Computed values

compound; symmetry; system; experiment; theory; remark; result
Cd2SeTe; R-3m; on the lattice of Sn2SeTe; -; DFT-PBE; without LO-TO splitting; highest Γ-point phonon frequency 97 cm⁻¹
ordered Hf0.25Ti0.75Se2; P-43m; -; -; GFN1-xTB (tight binding); -; lowest zone-center optical phonon frequency (negative if imaginary) -35.47 cm⁻¹
wurtzite AlN; P63mc; under uniaxial strain of +2% in the [11-20] direction, other dimensions fixed; -; DFT-PBE; -; "avg. NN distance rNN 1.911 angstrom; distance from aluminum to the closest atom in its first coordination shell 1.911 angstrom; maximum first-shell bond length around aluminum 1.922 angstrom"
Ti3Sn; Pm-3m; -; -; DFT-PBEsol; -; lowest zone-center optical phonon frequency (negative if imaginary) 162.6 cm⁻¹
DyAlO3; R-3c; -; -; PET-OMat-S (machine-learned potential); -; mean atomic volume 10 Å3/atom
KMoTl2F6; Fm-3m; -; -; LAK; -; maximum site-projected spin moment 2.596 μB
zinc-blende MgTe; -; -; -; DFT-PBEsol; -; bulk modulus B0 36 GPa
ScNbO4; P-4m2; at 4 GPa; -; GLLB-SC; doubtful; electron effective mass m* 0.93 m0
tetragonal Pt2Si; -; -; volume 15.49 Å³/atom (diffraction); LAK; -; mean atomic volume 16 Å3/atom
As3AlB2N6; Amm2; -; -; SevenNet-0 (machine-learned potential); doubtful: it includes the strain energy of another functional's geometry; ΔEf 0.2 eV per atom
K5CuSb2; R-3m; -; -; PBEsol0; -; computed direct band gap 2.303 eV
Ge3C2S2; P3; +3% (0001) biaxial strain, out-of-plane dimension fixed; -; DFT-r2SCAN; -; "avg. NN distance rNN 1.978 angstrom; distance from sulfur to the closest atom in its first coordination shell 2.210 angstrom; maximum first-shell bond length around sulfur 2.355 angstrom"
alpha-GaN; -; -; volume 11.52 Å³/atom (diffraction); DFT-PBEsol; -; mean atomic volume 12 Å3/atom
YSmCuO4; I4mm; using the LaSmCuO4 cell parameters; -; DFT-PBE; -; "avg. NN distance rNN 2.168 angstrom; mean distance between the yttrium site and the 4 closest atoms 2.280 angstrom"
Heusler LiAg2In; Fm-3m; -; -; DFT-PBEsol; -; "stiffness matrix element C44 45.32 GPa; Poisson's ratio (Voigt–Reuss–Hill average) 0.375"
TiZr2Ta5Si4; Cmm2; under uniaxial strain of -3% in the [010] direction, other dimensions fixed; -; DFT-PBEsol; -; "electronic DOS in a window of about ±0.4 eV centered on the Fermi energy 0.573 states/eV per atom; strain energy 17.34 meV atom⁻¹; tension-positive uniaxial stress -11.69 GPa"
Co3P2O9; I4cm; -; -; PBE+U; -; maximum site-projected spin moment 2.820 μB
YScO3; Pnma; -; -; DFT-PBE; doubtful; electron effective mass m* 2.10 m0
L10 NiFe; P4/mmm; -; -; WC; doubtful: it includes the strain energy of another functional's geometry; ΔE (vs. R-3m phase) -89.25 meV atom⁻¹
ordered Si0.5Ge0.5; P3m1; uniaxial strain ε = -1.5% along [1-100]; -; DFT-PBE; -; mean atomic volume 22 Å3/atom
Pb2TiSnO6; I4mm; +0.5% biaxial strain in the (001) plane; -; DFT-PBE; -; computed direct band gap 2.167 eV
ferberite (FeWO4); P2/c; +1.6% uniaxial strain along [001]; "FeWO4 (P2/c): a = 4.742, b = 5.722, c = 4.971 Å (synchrotron powder XRD, on the paper's own axes); unstrained FeWO4 (ferberite, P2/c): density 7.51 g/cm³ (298 K)"; DFT-PBE; -; "cell length a 4.702 angstrom; unit-cell parameter b 5.713 angstrom; lattice constant c 5.070 angstrom; crystal density 7.404 g/cm^3; avg. NN distance rNN 1.911 angstrom; distance from oxygen to the closest atom in its first coordination shell 1.828 angstrom"
hexagonal InFeO3; P63/mmc; -; a = 3.326, c = 12.191 Å (298 K, synchrotron X-ray powder diffraction); DFT-PBE; -; "crystal density 5.974 g/cm^3; avg. NN distance rNN 2.028 angstrom; cell length a 3.387 angstrom; lattice constant c 12.23 angstrom; mean distance between the iron site and the 5 closest atoms 1.975 angstrom"
CsCNS; Pnma; under +1.2% shear between [010] and [001]; -; r²SCAN+rVV10; -; harmonic mean of the directional hole effective masses 4.030 m0
ordered Mg0.5Cd0.5Se0.5Te0.5; P3m1; -; -; PET-MAD-S 1.6 (machine-learned potential); -; "Voigt–Reuss–Hill shear modulus 13.21 GPa; isotropic Young's modulus in the Voigt–Reuss–Hill (VRH) scheme 35.73 GPa; stiffness matrix element C11 58.21 GPa; stiffness matrix element C12 32.21 GPa; stiffness matrix element C13 27.64 GPa; stiffness matrix element C33 70.64 GPa"
Ba2NiMoO6; Fm-3m; using the Sr2NiMoO6 cell parameters; Ba2NiMoO6 (Fm-3m): ordered moment 2.04 μB (for Ni, by neutron diffraction, on a powder); LAK; -; maximum site-projected spin moment 1.691 μB
NaPSSe; R3m; -; -; HSE06@PBE; -; computed bandgap 1.2 eV
YSc; P-6m2; under uniaxial strain of +1.5% in the [0001] direction, other dimensions fixed; -; DFT-PBEsol; -; "electronic DOS in a window of about ±0.2 eV centered on the Fermi energy 1.975 states/eV per atom; Fermi velocity averaged over the Fermi surface 2.491 10⁵ m/s; strain energy 1.993 meV atom⁻¹; tension-positive uniaxial stress 1.345 GPa"
AlAs; Cmcm; -; -; DFT (LDA); doubtful: it includes the strain energy of another functional's geometry; energy relative to zinc blende 209.6 meV atom⁻¹
CoNi; P4/nmm; -; CoNi (alloy, Fm-3m): ordered moment 1.8 μB (for Co, neutron diffuse scattering); revTPSS; -; "electronic DOS in a window of about ±0.2 eV centered on the Fermi energy 1.177 states/eV per atom; spin polarization near EF -75.30 %; maximum site-projected spin moment 1.684 μB"
La2Ag5Al; R-3m; -; -; PET-OMat-S (machine-learned potential); -; "stiffness matrix element C11 52.78 GPa; stiffness matrix element C12 71.40 GPa; stiffness matrix element C13 58.78 GPa; stiffness matrix element C33 94.55 GPa; stiffness matrix element C44 -14.31 GPa"
NiAg; R-3m; external pressure of 1.5 GPa; -; DFT-PBEsol; -; mean atomic volume 13 Å3/atom